DFT results

Calculations on HfCu3Se2S2 (space group Cmm2) with DFT (PBEsol) yield a polycrystalline longitudinal sound velocity of 3.234 km s⁻¹, a polycrystalline shear wave velocity of 1.770 km s⁻¹ and a θD from elastic constants of 212.5 K.

Calculations on Al4PAs3 (space group Amm2) with DFT (PBEsol) yield a polycrystalline longitudinal sound velocity of 6.201 km s⁻¹, a polycrystalline shear wave velocity of 3.475 km s⁻¹ and a θD from elastic constants of 409.2 K.

Calculations on HfHgCu4 (space group F-43m) with DFT (PBEsol) yield a polycrystalline longitudinal sound velocity of 4.553 km s⁻¹, a polycrystalline shear wave velocity of 2.466 km s⁻¹ and a θD from elastic constants of 341.1 K.

Calculations on NaPd2H (sodium palladium hydride) (space group Fd-3m, #227) with optB88-vdW yield a polycrystalline longitudinal sound velocity of 3.820 km s⁻¹, a polycrystalline shear wave velocity of 1.525 km s⁻¹ and a θD from elastic constants of 202.8 K.

With MACE-MPA-0 (machine-learned potential), we obtain for the Sc-Ir-Rh-Ga compound ScIrRhGa (space group F-43m, #216) a polycrystalline longitudinal sound velocity of 5.077 km s⁻¹, a polycrystalline shear wave velocity of 2.572 km s⁻¹ and a θD from elastic constants of 346.2 K.

With MACE-MPA-0+D3(BJ) (machine-learned potential), we obtain for AlGa2In2As2P3 (space group Cm, #8) a polycrystalline longitudinal sound velocity of 5.243 km s⁻¹, a polycrystalline shear wave velocity of 2.775 km s⁻¹ and a θD from elastic constants of 323.0 K.

Experiment gives MoP (hexagonal WC-type, P-6m2) a Debye temperature of 573 K (single crystal, calorimetric, specific heat). With DFT (r2SCAN), we obtain for MoP (space group P63/mmc) a polycrystalline longitudinal sound velocity of 7.741 km s⁻¹, a polycrystalline shear wave velocity of 4.655 km s⁻¹ and a θD from elastic constants of 629.1 K.

Calculations on In4P2NSb (space group Pmm2, #25) with DFT (PBEsol) yield a polycrystalline longitudinal sound velocity of 4.302 km s⁻¹, a polycrystalline shear wave velocity of 2.249 km s⁻¹ and a θD from elastic constants of 258.7 K.

With HISS, we obtain for Al2Si2S5O (space group Cm, #8) a polycrystalline longitudinal sound velocity of 7.732 km s⁻¹, a polycrystalline shear wave velocity of 4.487 km s⁻¹ and a θD from elastic constants of 573.3 K.

With DFT (r2SCAN), we obtain for VY2PO8 (space group I-4m2, #119) a polycrystalline longitudinal sound velocity of 7.186 km s⁻¹, a polycrystalline shear wave velocity of 3.662 km s⁻¹ and a θD from elastic constants of 523.9 K.

Calculations on GaAg2BTeSe3 (space group P1, #1) with DFT (r2SCAN) yield a polycrystalline longitudinal sound velocity of 3.562 km s⁻¹, a polycrystalline shear wave velocity of 1.765 km s⁻¹ and a θD from elastic constants of 206.9 K.

Calculations on NaScOsH6 (sodium scandium osmium hydride) (space group F-43m, #216) with PET-MAD-S 1.6 (machine-learned potential) yield a polycrystalline longitudinal sound velocity of 5.036 km s⁻¹, a polycrystalline shear wave velocity of 2.886 km s⁻¹ and a θD from elastic constants of 464.5 K.

Calculations on Cu2Y2TeS3 (space group Cm, #8) with DFT (PBEsol) yield a polycrystalline longitudinal sound velocity of 4.814 km s⁻¹, a polycrystalline shear wave velocity of 2.570 km s⁻¹ and a θD from elastic constants of 309.4 K.

With DFT (PBEsol), we obtain for AuAg2LiNa2C6 (space group C2, #5) a polycrystalline longitudinal sound velocity of 3.811 km s⁻¹, a polycrystalline shear wave velocity of 2.045 km s⁻¹ and a θD from elastic constants of 252.9 K.

Calculations on BaSrAuAs (space group F-43m) with PET-MAD-S 1.6 (machine-learned potential) yield a polycrystalline longitudinal sound velocity of 3.229 km s⁻¹, a polycrystalline shear wave velocity of 1.822 km s⁻¹ and a θD from elastic constants of 194.8 K.

Calculations on Sr2Si2As3P (space group C2) with HISS yield a polycrystalline longitudinal sound velocity of 4.545 km s⁻¹, a polycrystalline shear wave velocity of 2.335 km s⁻¹ and a θD from elastic constants of 267.4 K.